Calculated properties

| Crystal | Space group | Case | Functional | Remark | Volume [Å3/atom] | observed |
|---|---|---|---|---|---|---|
| PtGe6S2Se5 | C2/m | at 0.5 GPa | DFT-PBEsol | - | 20.4 | - |
| V3Mo2 | No. 166 | [11-20] axis strained uniaxially by +3% | PET-OMat-S (machine-learned potential) | - | 14.4 | - |
| Au3PSe4 | No. 31 | - | DFT-r2SCAN | - | 24.8 | - |
| FeCo2Ga | No. 225 | +1.6% (001) biaxial strain | PET-OMat-S (machine-learned potential) | - | 11.8 | unstrained FeCo2Ga (Fm-3m): volume 11.80 Å³/atom (diffraction) |
| SrCaP4 | No. 5 | at 2 gigapascals | PET-OMat-S (machine-learned potential) | doubtful: it relaxed to a cell whose proportions differ from the given one's by over 8% | 21.4 | - |
| chalcopyrite cadmium silicon diarsenide | - | - | DFT-r2SCAN | - | 24.0 | - |
| HgInGa4Se8 | P-42m | +1% biaxial strain in the (001) plane | DFT-r2SCAN | - | 26.9 | - |
| 1T-Nb2CS2 | No. 164 | - | r2SCAN+D3(BJ) | - | 15.9 | volume 15.82 Å³/atom (diffraction) |
| LuNiC2 | P4/nmm | - | DFT-r2SCAN | - | 10.9 | - |
| C18H10Cl2N2 | P21/c | - | SevenNet-l3i5+D3(BJ) (machine-learned potential) | doubtful: it relaxed to a cell whose proportions differ from the given one's by over 8% | 10.0 | volume 10.05 Å³/atom (113 K, diffraction) |
| ZrTaCoNi3 | No. 8 | Cm ordered phase, 33% dissimilar pairs | DFT-PBEsol | - | 12.9 | - |
| V6WFe | Amm2 | +0.5% biaxial strain in the (001) plane | r2SCAN+rVV10 | - | 13.0 | - |
| HgZn4S3Se2 | No. 44 | -2.4% (100) biaxial strain | DFT-HSE06 | - | 21.7 | - |
| GeBi2Te4 | No. 166 | -1% (10-10) biaxial strain | vdW-DF-C09 | - | 31.4 | unstrained GeBi2Te4 (R-3m): volume 29.61 Å³/atom (diffraction) |
| Pd3In2Sn3 | No. 166 | - | HISS | - | 20.4 | - |
| AuRhO2 | No. 166 | - | DFT-HSE06 | - | 12.6 | - |
| VNO2F6 | Cmmm | at 0.5 GPa | HSE06+D3 | - | 12.7 | - |
| ZrTaSiSn | P3m1 | - | OFR2 | - | 20.2 | - |
| Cd2LaNi | No. 63 | - | DFT-PBEsol | - | 20.9 | - |
| LiAlSiGeO6 | No. 3 | -0.5% (010) biaxial strain | DFT-r2SCAN | - | 13.8 | - |
| Li2CdGeSe2Te2 | No. 42 | - | PET-OMAD-S+D3(BJ) (machine-learned potential) | - | 25.6 | - |
| CaRuNi3O8 | No. 166 | - | SevenNet-0 (machine-learned potential) | - | 12.5 | - |
| Pb3CdSeTe3 | No. 8 | +3% (001) biaxial strain | GFN1-xTB (tight binding) | - | 29.4 | - |
| chromium dinitride | No. 194 | - | DFT (LDA) | - | 7.5 | - |